Crystal  Symmetry  Case  Method  Remark  Result  expt.
hexagonal NbSe₂ (niobium diselenide)  P6₃/mmc, no. 194  sheet, 5 layers thick  LDA  -  E_vac − EF 5.86 eV  NbSe2 (P63/mmc): work function = 5.9 eV
Bi2Sb2SeTe5  Cm  neutral Bi vacancy (site 1 of 2), 30-atom cell  PBE+D3(BJ)  doubtful: the moment doesn't fit the electron count, so bands are partly filled on this k-mesh  total magnetic moment per cell 0.724 Bohr magnetons; maximum site-projected spin moment 0.073 Bohr magnetons  -
In2GaP2As  P3m1  Te substituting for P (next to 3 Ga and 1 In), 25% Te  r2SCAN  -  computed E_LUMO − E_HOMO 0.000 eV  -
epsilon-Ag₃Sn  -  -  WC  -  density of states within about 0.4 eV of the Fermi energy 0.279 states/eV per atom  -
ZrTiSn2  Pmn21  -  r2SCAN+SOC  -  density of states within about 0.4 eV of the Fermi energy 0.494 states/eV per atom  -
orthorhombic ordered Ta₀.₅Nb₀.₅WO₄  Cmm2, no. 35  (010) surface plane, 10.5 Å slab  PBEsol  -  E_surf 1.53 J/m2  -
2H-WTe2  P63/mmc  -  r2SCAN  -  computed largest Eg near the Fermi energy 0.895 eV; computed E_LUMO − E_HOMO 0.895 eV  WTe2 (1T', 6-layer polytype): band gap = 0.06 eV (quantum spin Hall monolayer on bilayer graphene/6H-SiC, ARPES)
tetragonal lithium antimonide (LiSb)  P4/mmm, no. 123  neutral interstitial H (Hᵢ), 32-atom simulation cell  r2SCAN  doubtful  density of states within about 0.4 eV of the Fermi energy 0.298 states/eV per atom  -
SnGeSi2O8  P1  -  PBE  -  enthalpy of mixing ΔH_mix from the C2 end members GeSiO₄ and SnSiO₄ -0.109 meV atom⁻¹  -
tetragonal Co₂B (dicobalt boride)  I4/mcm, no. 140  (101) surface plane, 8.0 Å slab  PBEsol  -  E_surf 3.13 J/m2  -
rock-salt cadmium oxide  -  (001) surface plane, 9.4 Å slab  PBEsol  -  E_surf 0.69 J/m2  CdO (Fm-3m): mean surface energy = 0.5 J/m² (rough surface enthalpy from heat of dissolution of powder, heat of solution calorimetry)
cubic Ge₃N₄ (germanium nitride)  I-43d, no. 220  -  GLLB-SC  -  computed energy gap 2.87 eV  -